CuPt (space group P-6m2), (11-20) face, d_slab = 8.2 Å | DFT-PBE | calculated E_gap: 0.0 eV
alpha-gallium(II) telluride, ultrathin sheet, 2 monolayers | PBE+rVV10L | calculated E_gap: 1.2 eV; vs observed: GaTe (C2/m): band gap = 1.67 eV (nanostructure, 4 layers, room-temperature photoluminescence peak)
Al6As5P (space group Cm), (010) face, d_slab = 18.1 Å | DFT (r2SCAN) | calculated E_gap: 1.3 eV
mercury(I) sulfate (space group P2/c) | rev-vdW-DF2 | calculated E_gap: 1.8 eV
tantala (space group Pmmn) | optB86b-vdW | calculated E_gap: 2.3 eV; vs observed: Ta2O5 (Amm2): band gap = 4.0 eV (powder, diffuse reflectance)
InN2Sc (space group R-3m), (11-20) face, d_slab = 6.5 Å | B3LYP | calculated E_gap: 1.2 eV
MgTaNbO6 (space group P42nm) | HSE06@PBE | calculated E_gap: 4.3 eV
Bi4Ca8OS (space group Cmmm) | HSE06+D3(BJ) | calculated E_gap: 1.4 eV
α-LiFeO2-type lithium indium oxide, (110) face, d_slab = 6.1 Å | HSE06@PBE | calculated E_gap: 3.1 eV; vs observed: LiInO2 (I41/amd): optical gap = 4.0 eV (from a Tauc plot, at an unstated temperature, by diffuse reflectance, on a powder)
H2Li8NP (space group I-4) | vdW-DF2 | calculated E_gap: 1.7 eV
N2ScY (space group P4/mmm) | HSE03 | calculated E_gap: 0.8 eV
BaSr2Sn3O9 (space group P-3m1) | LAK | calculated E_gap: 2.5 eV